monoclinic HfO2(010) surface, d_slab = 10.3 Å by HSE06@PBE -> IP 4.8 eV
IrPt3Si4 (space group Pm), Ga substituting for Si (site 1 of 4), 25% Ga by DFT-PBE -> density of electronic states g(E) within roughly 0.4 eV on either side of the Fermi level 0.199 states/eV per atom
NiPt, (110) film, about 8 Å thick ({100} on the underlying cubic axes) by DFT (LDA) -> density of electronic states g(E) within roughly 0.2 eV on either side of the Fermi level 1.769 states/eV per atom, spin polarisation of the electronic states near the Fermi level -33.58 %, largest on-site spin moment 0.665 μ_B
CdS (space group P63/mmc) by HSE06@PBE -> theoretical bandgap energy 1.6 eV; vs observed: CdS (P63mc): band gap 2.4 eV (bulk)
K2ReI3Cl3 (space group Fmm2, #42) by DFT-PBE (remark: doubtful: the cell and its end members may not have kept one structure) -> alloy formation enthalpy from the Fm-3m parent compounds K2ReI6 and K2ReCl6 17.06 meV atom⁻¹
scandium indium aluminum nitride Sc3InAl2N6 (space group P4mm, #99), neutral Al on the In site, 48-atom supercell, elemental reference states by DFT-PBE -> formation energy -3.1 eV
hafnium tungsten nitride HfWN2 (space group P-6m2, #187) by DFT-PBE -> density of electronic states g(E) within roughly 0.4 eV on either side of the Fermi level 0.182 states/eV per atom
β-FeB (space group Pnma, #62) by DFT-PBE -> formation energy -0.4 eV/atom; vs observed: formation enthalpy -71.2 kJ/mol, or -0.369 eV/atom (powder, 298 K)
GeSiCSn (space group P3m1) by DFT-r2SCAN -> density of electronic states g(E) within roughly 0.2 eV on either side of the Fermi level 0.046 states/eV per atom
Na4Cl3F (space group Pm-3m) by DFT-PBEsol -> volume per atom 20 Å3/atom
WMoS2Te2 (space group P-6m2), Cr substituting for Mo, under -1.6% of biaxial strain in the (0001) plane (on the ordered crystal's own axes), 1 in 4 by r2SCAN+rVV10 -> theoretical highest occupied to lowest unoccupied eigenvalue gap 0.000 eV
aluminum hydride AlH3 (space group Pnnm, #58), neutral Al monovacancy (site 1 of 2), H-rich environment, 48 atoms per supercell by DFT-PBEsol (remark: doubtful: it includes the strain energy of another functional's geometry) -> formation energy 3.8 eV